Calculated properties

crystal  symmetry  case  theory  remark  result  experiment
ordered Sn<sub>0.4</sub>Si<sub>0.3</sub>Ge<sub>0.3</sub>  Cm, no. 8  -  HSE06  -  E<sub>form</sub> 0.09 eV/atom  -
ordered Mg<sub>0.5</sub>Cd<sub>0.25</sub>Zn<sub>0.25</sub>S  P-42m, no. 111  -  PBEsol+U  without LO-TO splitting  top zone-centre optical mode 346 cm-1  -
MoCoRh<sub>5</sub>Pb  Pmmm, no. 47  -  HSE06  -  E<sub>form</sub> -0.07 eV/atom  -
ordered GaAlTe<sub>0.5</sub>S<sub>1.5</sub>Se  P1, no. 1  -  r²SCAN  -  E<sub>form</sub> -0.86 eV/atom  -
Cu<sub>3</sub>AsTe<sub>4</sub>  I-42m, no. 121  -  PET-OMat-S (machine-learned potential)  -  C<sub>44</sub> 20.79 GPa; Poisson's ratio (Hill) 0.366; longitudinal sound speed in the polycrystalline material 3.511 km/s; v<sub>t</sub> (polycrystal) 1.612 km/s; elastic-constant Debye temperature T<sub>D</sub> 179.9 K  -
PtTe  P6<sub>3</sub>/mmc, no. 194  -  r²SCAN  -  atomic volume 21.9 A^3/atom  volume 19.93 Å³/atom (diffraction)
NbV2C2  R-3m  -  OFR2  -  electronic density of states near the Fermi level (within about 0.2 eV) 0.516 states/eV per atom  -
NaCaP  P-62m, no. 189  -  PET-OMAD-S (machine-learned potential)  -  K<sub>0</sub> 43 GPa  -
Sb2O2Te  I4/mmm  -  PBEsol  -  electronic density of states near the Fermi level (within about 0.2 eV) 0.105 states/eV per atom  -
Fe<sub>4</sub>Al<sub>3</sub>Si  P4/mmm, no. 123  -  HSE06  doubtful: it relaxed to a cell whose proportions differ from the given one's by over 8%  net magnetic moment μ 0.64 μB per atom  -
Ba<sub>2</sub>Zn<sub>2</sub>SiPb  P-6m2, no. 187  applied [1-100]–[11-20] shear of +1.5%  HSE06  -  electronic density of states near the Fermi level (within about 0.2 eV) 0.236 states/eV per atom; energy difference ΔE with respect to the unstrained lattice 0.694 meV/atom; shear stress τ 0.453 GPa  -
Na<sub>5</sub>LiCl<sub>3</sub>Br<sub>3</sub>  P1, no. 1  -  BEEF-vdW  doubtful: it includes the strain energy of another functional's geometry  mixing energy relative to Li<sub>2</sub>ClBr and Na<sub>2</sub>ClBr in the P-4m2 structure 4.278 meV/atom  -
Pd<sub>2</sub>NiSn  P4/mmm, no. 123  -  BLYP  -  atomic volume 16.5 A^3/atom  -
ZrNi<sub>6</sub>Al  P4/mmm, no. 123  at a pressure of 8 GPa  HSE06  without LO-TO splitting  top zone-centre optical mode 349 cm-1  -
BaCaBiTaO6  R3  -  r²SCAN  -  total (electronic + ionic) dielectric constant 37.1  -
Sr<sub>2</sub>ZnO<sub>2</sub>Br<sub>2</sub>  C2/m, no. 12  biaxial ε<sub>∥</sub> = -0.5%, (100) plane  HSE06  -  calculated minimum direct energy gap 5.183 eV  -
Sc2ZnAl3  Pmm2  -  r²SCAN  -  a-axis lattice constant 3.195 angstrom; unit-cell parameter b 4.418 angstrom; lattice parameter c 7.626 angstrom; ρ<sub>calc</sub> 3.644 g/cm³; mean nearest-neighbour distance 2.681 angstrom  -
Ca<sub>2</sub>NI  P6<sub>3</sub>/mmc, no. 194  biaxial ε<sub>∥</sub> = +1%, (10-10) plane  mBEEF  -  calculated minimum direct energy gap 2.940 eV  -
Au<sub>3</sub>CuAg<sub>2</sub>  C2/m, no. 12  +3% axial strain in the [010] direction  EAM (force field)  -  lowest Γ-point phonon frequency excluding acoustic modes (imaginary reported as negative) 70.28 cm-1  -
Sb<sub>2</sub>Se<sub>2</sub>Te  R-3m, no. 166  -  HSE06+D3(BJ)  -  calculated band gap E<sub>g</sub> 0.71 eV  -
K<sub>2</sub>TlPO<sub>4</sub>  Imm2, no. 44  -  r²SCAN+D3(BJ)-ATM  without LO-TO splitting  top zone-centre optical mode 1022 cm-1  -
CsRb<sub>2</sub>InBr<sub>3</sub>Cl  Pm, no. 6  -  PBEsol  doubtful  harmonic average of the effective mass of holes over crystal directions 2.080 m_0  -
YZrCu<sub>2</sub>Al<sub>2</sub>  P-6m2, no. 187  constrained to the YZrCu<sub>2</sub>Ga<sub>2</sub> lattice  r²SCAN  without LO-TO splitting  top zone-centre optical mode 342 cm-1  -
Au2P2Se3O  Cm  -  rVV10  -  atomic volume 22.9 A^3/atom  -
1T-HfSe<sub>2</sub>  P-3m1, no. 164  at a pressure of 1.5 GPa  rev-vdW-DF2  -  atomic volume 24.0 A^3/atom  -
MgLu<sub>3</sub>O  Pm-3m, no. 221  biaxial ε<sub>∥</sub> = +1%, (111) plane  PBEsol  -  atomic volume 20.4 A^3/atom  -
Cd<sub>5</sub>Cu  P4/mmm, no. 123  -  WC  -  calculated band gap E<sub>g</sub> 0.00 eV  -
ordered Sr<sub>2</sub>In<sub>0.5</sub>Ga<sub>2.5</sub>Si  Imm2, no. 44  constrained to the Ba<sub>4</sub>InGa<sub>5</sub>Si<sub>2</sub> lattice  PBEsol  -  electronic density of states near the Fermi level (within about 0.4 eV) 0.410 states/eV per atom  -
CdMg<sub>6</sub>S<sub>7</sub>  R3m, no. 160  -  r²SCAN+rVV10  -  atomic volume 22.9 A^3/atom  -
LaBiO<sub>2</sub>Te  I4mm, no. 107  constrained to the LaYO<sub>2</sub>Te lattice  LDA  -  calculated band gap E<sub>g</sub> 1.10 eV  -
ordered Hf<sub>1.5</sub>Ti<sub>0.5</sub>Rh  P4mm, no. 99  biaxial ε<sub>∥</sub> = -0.75%, (001) plane  PBEsol  -  atomic volume 17.3 A^3/atom  -
W<sub>2</sub>RuAg  Cmmm, no. 65  -  r²SCAN  -  ρ<sub>calc</sub> 15.65 g/cm³; mean nearest-neighbour distance 2.743 angstrom; a-axis lattice constant 5.486 angstrom; unit-cell parameter b 8.038 angstrom; lattice parameter c 2.774 angstrom; average of the 12 shortest interatomic distances from the Ag site 2.787 angstrom  -